Computed values

Compound	Symmetry	System	Method	Remark	Result	experimental value
intermetallic ScPt2Zn	Fm-3m	-	mBEEF	-	E_f -0.98 eV/atom	-
C15H26O3S	P1	-	GW (G₀W₀@HSE06)	-	computed min. direct gap 7.576 eV	-
intermetallic IrNiAg3Pt2	Cm	cell parameters taken from IrNiCu2Ag3	PBEsol+DMFT	-	maximum dynamically screened moment of a d shell in the paramagnetic state 0.509 Bohr magnetons; max. instantaneous d moment 1.035 Bohr magnetons; quasiparticle mass enhancement 1.481	-
BaSiO3	R-3m	-	SCAN	-	electron band mass 0.42 mₑ	-
TiRuNi3Al3	Amm2	-	SevenNet-l3i5 (machine-learned potential)	without LO-TO splitting	highest Γ-point phonon frequency 360 cm⁻¹	-
barium iron lead oxide (Ba2FePbO6)	Fm-3m	6 GPa	LDA+U+SOC	not the ground state	magnetic moment 0.40 μ_B/atom	-
Sr4OSe3	P4/mmm	-	SevenNet-0 (machine-learned potential)	-	elastic tensor component C44 21.36 GPa; Poisson's ratio ν_H in the Hill approximation 0.257; longitudinal sound speed in the polycrystalline material 4.206 km s⁻¹; transverse sound velocity v_t of the polycrystalline aggregate 2.406 km s⁻¹; Debye temperature from elastic constants 261.2 K	-
strontium zinc silicide (SrZnSi)	P-6m2	cell parameters taken from LaZnSi	GGA-PBEsol	-	Debye temperature from elastic constants 368.9 K	-
intermetallic Ta3Pd	Cmmm	8 GPa	HSE	-	bulk modulus B_0 240 GPa	-
CaNaAuGeS4	C2	under biaxial strain of -3% in the (010) plane	r²SCAN	-	electron band mass 0.54 mₑ	-
B1 MgSe	-	2 GPa	r²SCAN	-	V/N 19.8 Å3/atom	-
In2SnGeGa2Se6	Amm2	+2.25% biaxial strain in the (001) plane, other dimensions held	r²SCAN	-	average DOS within approximately ±0.4 eV of the Fermi level 0.374 states/eV per atom; mean biaxial stress (tension positive) 2.789 GPa	-
hafnium nickel silicide (HfNi3Si4)	Pm	-	GGA-PBEsol	-	V/N 13.6 Å3/atom	-
palladium silver copper oxide (PdAgCuO4)	Imma	under biaxial strain of -1% in the (001) plane	r²SCAN	-	longest Cu–X distance (X = first-shell neighbor) 1.910 angstrom; out-of-plane strain normal to (001) 1.289 %	-
intermetallic Sr4Al5Sn	Amm2	-	SevenNet-0 (machine-learned potential)	-	bulk modulus B_0 32 GPa	-
silver bromide (AgBr3)	R-3m	-	PET-OMat-S (machine-learned potential)	-	V/N 32.9 Å3/atom	-
hafnium tin platinum selenide (HfSnPt2Se8)	P2/m	under biaxial strain of +0.75% in the (001) plane	r2SCAN+rVV10	-	longest Sn–X distance (X = first-shell neighbor) 2.708 angstrom; out-of-plane strain normal to (001) -0.867 %	-
V2WO8	Cmm2	-1% biaxial strain in the (001) plane	GGA-PBEsol	-	V/N 12.6 Å3/atom	-
double perovskite Ba2CdWO6	Fm-3m	-	r²SCAN	-	computed min. direct gap 3.670 eV	-
SrGeS2	P4/mmm	-	LDA (VWN)	-	electron band mass 0.16 mₑ	-
palladium bromide (PdBr2)	Pa-3	-	PET-OMat-S (machine-learned potential)	-	V/N 23.3 Å3/atom	PdBr2 (C2/c): volume = 27.39 Å³/atom (diffraction)
InAl7As7Bi	Cm	-	GW (G₀W₀@r2SCAN)	-	computed min. direct gap 1.445 eV	-
CsBrF6	R-3m	-	r²SCAN	-	median photon energy hν for optical transitions 7.726 eV	-
intermetallic BaCa3Rh6Cu2	R3m	under uniaxial strain of -2.4% in the [0001] direction	r²SCAN	-	lattice parameter a 5.437 angstrom; lattice parameter c 24.92 angstrom; mass per unit volume 7.827 g/cm3; average distance from each atom to its closest neighbor 2.724 angstrom; minimum distance from Rh to its nearest neighbors 2.564 angstrom; longest Rh–X distance (X = first-shell neighbor) 3.164 angstrom	-
intermetallic Co3CuAl4	P4/mmm	under uniaxial strain of +2.4% in the [100] direction	AM05	-	average DOS within approximately ±0.2 eV of the Fermi level 0.443 states/eV per atom	-
Hg2CdTe3	P-3m1	-	BEEF-vdW	without LO-TO splitting	highest Γ-point phonon frequency 93 cm⁻¹	-
intermetallic YFeGa	P4/nmm	-	LDA	-	R at 589 nm 44.08 %; real part of the complex refractive index at 589 nm 2.705; imaginary refractive index (589 nm) 2.371; real part of the complex refractive index at 193 nm 1.976; imaginary refractive index (193 nm) 1.428	-
C18H16Cl2N4Pd	P-1	-	rVV10	-	V/N 10.3 Å3/atom	volume = 10.46 Å³/atom (100 K, diffraction)
Ca2CuGe2	C2/m	-1% uniaxial strain along [100]	PET-OMat-S (machine-learned potential)	-	strain energy per atom 0.534 meV per atom; uniaxial stress (+ tensile, − compressive) -0.788 GPa	-
CmPt2	Fd-3m	12 GPa	r²SCAN	-	average DOS within approximately ±0.2 eV of the Fermi level 0.364 states/eV per atom; spin polarization P close to the Fermi level 18.66 %; largest atomic spin magnetic moment 6.835 Bohr magnetons	-
CaMn2P2	I4/mmm	+1% biaxial strain in the (001) plane	LDA	-	magnetic moment 0.33 μ_B/atom	-
calcium magnesium iron oxide (Ca3MgFe2O9)	P-3m1	-	TASK	-	largest atomic spin magnetic moment 2.689 Bohr magnetons	-